Simulation summary

According to GGA-PBEsol, B3 aluminum phosphide (+1% (001) biaxial strain, out-of-plane dimension fixed) has a direction-averaged hole mass mh (harmonic mean) of 0.338 mₑ, an E(ε) − E(0) of 2.333 meV per atom and an average in-plane stress (σxx + σyy)/2 (tensile > 0) of 1.865 GPa.

At the PBE+D4 level, potassium (Im-3m) (under uniaxial strain of +2% in the [110] direction, other dimensions fixed) shows a DOS near EF (about ±0.2 eV) of 0.740 states/eV per atom, a Fermi velocity averaged over the Fermi surface of 8.346 10⁵ m/s, an E(ε) − E(0) of 0.433 meV per atom and a stress along the uniaxial loading direction (positive for tension) of 0.123 GPa.

According to PET-OMAD-S (machine-learned potential), LaSc3P4 (Pm-3m) has a Voigt–Reuss–Hill shear modulus of 40.93 GPa, a VRH-averaged elastic modulus E of 103.2 GPa, a highest Γ-point phonon frequency of the simulation cell of 343.2 cm⁻¹, a ΔH_mix relative to LaP (Fm-3m) and ScP (Fm-3m) of 149.8 meV per atom, a Poisson's ratio (Voigt–Reuss–Hill average) of 0.261 and a polycrystalline longitudinal sound velocity of 5.626 km/s.

According to revPBE, AgCNi3 (Pm-3m) has a DOS near EF (about ±0.2 eV) of 0.875 states/eV per atom, a spin polarisation near the Fermi level of 13.68 % and a maximum local spin moment of 0.225 Bohr magnetons.

According to GW (G₀W₀@PBE), BN (Fmm2) (at 1 GPa) has a computed direct gap Eg,dir of 6.174 eV. In experiments on BN (hexagonal (layered), P63/mmc), the smallest direct gap is 6.42 eV (film, 300 K, photocurrent excitation spectroscopy).

According to r²SCAN, fcc Ir (Fm-3m) has a ΘD (elastic) of 448.2 K. In the lab, Ir (Fm-3m) shows a Debye temperature of 420 K (cubic).

According to revPBE, NiAg3 (P-6m2) (remark: doubtful) has a magnetic moment of 0.05 μB/atom.

At the PET-OMAD-S (machine-learned potential) level, CaRu2P2 (I4/mmm) shows an average volume per atom of 15.6 A^3/atom.

At the r²SCAN level, MoAg (P4/nmm) shows a formation energy of 0.45 eV per atom.

At the PET-OMAD-S (machine-learned potential) level, A15 V3Sn (Pm-3n) shows a lowest Γ-point phonon frequency excluding acoustic modes (imaginary reported as negative) of 91.42 cm⁻¹.

According to SevenNet-0 (machine-learned potential), CuZnO2 (I-42d) has a formation energy of -0.92 eV per atom.

At the GGA-PBE level, AgSn3 (I4/mmm) shows an average volume per atom of 26.0 A^3/atom.

At the revPBE level, AgCuIn (F-43m) shows a DOS near EF (about ±0.2 eV) of 0.401 states/eV per atom and a Fermi velocity averaged over the Fermi surface of 11.16 10⁵ m/s.

According to r²SCAN, platinum (Fm-3m) (remark: doubtful) has an electron-phonon coupling parameter of 0.691. When Pt (Fm-3m) is measured, the electron–phonon coupling constant is 0.6 (empirical, from tunnelling, Tc and specific heat).

At the DFT-LDA level, tetragonal potassium bifluoride shows an average volume per atom of 11.9 A^3/atom. Measurements on it find a volume of 13.68 Å³/atom (diffraction).

At the GGA-PBEsol level, hcp scandium shows a DOS near EF (about ±0.2 eV) of 1.913 states/eV per atom, a Fermi velocity averaged over the Fermi surface of 2.451 10⁵ m/s, a Voigt–Reuss–Hill shear modulus of 34.38 GPa, a VRH-averaged elastic modulus E of 86.00 GPa, an elastic tensor component C11 of 106.9 GPa and an elastic tensor component C12 of 39.10 GPa. As measured, Sc (P63/mmc) has a shear modulus of 29.1 GPa (α, close-packed hexagonal, 300 K), a Young's modulus of 75.5 GPa (296 K, low reliability), a C11 of 98.6 GPa (single crystal, 300 K) and a C12 of 39.7 GPa (295 K, measured values compiled by Hearmon).